DFT results

Q: What does DFT-r2SCAN give for Tb3PSe2 (Immm)?
A: The crystal density is 7.76 g cm⁻³, the formation energy with respect to competing phases is 4 meV/atom and the density of states at the Fermi level is 0.35 per eV per atom.

Experimentally, LaPO4 (P21/c) has a band gap of 8.7 eV.
Task: estimate the DFT-HSE06 result for LaPO4 (P21/c).
Answer: calculated lowest direct bandgap 7.62 eV and calculated Eg^SOC 7.50 eV

Q: What does DFT-HSE06 give for MgAl2SiN4 (Pmn21)?
A: The formation energy per atom is -1.4 eV per atom.

Task: estimate the DFT-PBEsol result for Zr6Ga2C (P21/c).
Answer: bulk modulus 112 GPa

Q: What does r2SCAN+U give for Ho3CoO6 (Cmc21)?
A: The formation energy per atom is -3.3 eV per atom.

Q: What does r2SCAN+rVV10 give for Cu2InAlSeS3 (P1)?
A: The G is 30 GPa and the Young's modulus (Y) is 79 GPa.

Task: estimate the DFT-r2SCAN result for Li3LuBr6 (C2).
Answer: G 11 GPa and Young's modulus (Y) 26 GPa

Q: What does r2SCAN+rVV10 give for HfW2O8 (P213)?
A: The me* is 3.78 mₑ.

Task: estimate the r2SCAN+rVV10 result for a (001)-oriented surface of ScRhSi (Pnma).
Answer: electron work function 3.0 eV

Q: What does DFT-r2SCAN give for Zn3V2TeO10 (P21/c)?
A: The net magnetic moment μ is 0.0 Bohr magnetons per atom.

Task: estimate the r2SCAN+rVV10 result for LiSi2N3 (Cmc21).
Answer: formation energy per atom -1.4 eV per atom

Task: estimate the DD-RSH-CAM with spin-orbit coupling result for AgGaTeS (Cc).
Answer: calculated lowest direct band-to-band transition energy minus band gap in DD-RSH-CAM 0.00 eV

Q: What does the study of doping limits (r2SCAN+rVV10, against HSE06's band edges) give for TmCuSe2 (P3m1)?
A: The n-type Fermi-level pinning position below the conduction band edge is 1.31 eV and the Fermi-level limit for hole doping, measured upward from the top of the valence band is 0.18 eV.

Q: What does a fit to the RPA's screening (on r2SCAN's bands) give for BaErAgS3 (C2/m)?
A: The screening parameter μ is 1.28 Å⁻¹.

In the lab, Ag2CdGeS4 (Pna21) shows a band gap of 2.32 eV (UV/vis/NIR diffuse reflectance).
Q: What does DD-r2SCANH with spin-orbit coupling give for wurtz-stannite Ag2CdGeS4?
A: The calculated band-gap energy is 2.1 eV.

Task: estimate the DFT-r2SCAN result for half-Heusler LiMgSb.
Answer: G 29.5 GPa and Young's modulus (Y) 70.8 GPa